Formula	Space group	System	Theory	V/N [Å³/atom]	experiment
Pb2NBr	R-3m	-	r2SCAN meta-GGA	23.9	-
NiMn2Se4	Fd-3m	+0.75% uniaxial strain along [001]	SevenNet-0 (machine-learned potential)	18.0	-
InGaO3	R3c	+0.8% [11-20] uniaxial strain	SevenNet-l3i5 (machine-learned potential)	11.5	unstrained InGaO3 (P63/mmc): volume = 11.42 Å³/atom (diffraction)
TiCoSi	P-62m	-	DFT (PBE)	13.0	-